First-principles data

At the r²SCAN50 level, the neutral nitrogen vacancy (site 2 of 5) in GaAl₄N₅ in Cm (50-atom cell) (remark: doubtful) shows a calculated largest E_g near the Fermi energy of 3.271 eV.

At the DFT-PBEsol level, the (110) surface of Ti2MnFe in Fm-3m (6.2 Å film) shows a work function Φ of 4.62 eV.

At the PBEsol+DMFT level, a (101)-oriented film of TaAu (about 12 Å thick ({111} on the underlying cubic axes), with V for the outermost Ta) shows a largest lasting magnetic moment of any d shell in the paramagnetic regime of 2.804 μB and a max. instantaneous d moment of 3.137 μB.

According to N12-SX, Al₃BP₃As in Pmm2 has a calculated minimum vertical band gap of 1.399 eV.

According to DFT-r2SCAN, Mg₈Ru₃RhIr₂Au₂ in Pm has a calculated band gap E_g of 0.00 eV.

At the DFT-HSE06 level, BaLaNO in Pmc2₁ shows a calculated largest E_g near the Fermi energy of 2.034 eV and a calculated E_LUMO − E_HOMO of 2.034 eV.

According to DFT-HSE06, LiO in P42/mnm has a calculated band gap E_g of 5.49 eV. In the lab, LiO (P63/mmc) shows an optical gap of 3.0 eV (powder, 295 K, UV/Vis diffuse reflectance).

According to DFT-HSE06, cadmium substituting for aluminum (site 5 of 6) in Al₂AsSb in Pm (8.33% Cd) (remark: doubtful) has a calculated largest E_g near the Fermi energy of 0.657 eV, a total spin magnetic moment of the cell of 0.000 μB and a largest on-site spin moment of 0.000 μB.

At the vdW-DF3-opt2 level, neutral interstitial oxygen in KYO₂ in P6₃/mmc (32-atom cell) shows a calculated largest E_g near the Fermi energy of 3.818 eV and a calculated E_LUMO − E_HOMO of 3.818 eV.

According to DFT-HSE06, arsenic substituting for selenium (site 8 of 8) in Pb₅Zn₅Se₈Te₂ in P1 (1 in 16) has a calculated largest E_g near the Fermi energy of 1.105 eV and a calculated E_LUMO − E_HOMO of 0.000 eV.

According to rVV10, P substituting for S (site 2 of 3) in TiMn2S6 in P-3m1 (1 in 24) has an energy of substitution of 1.38 eV.

According to SCAN+rVV10, Sc₃Ag₃TeSe₅ in P31m has a formation energy per atom of -1.17 eV per atom.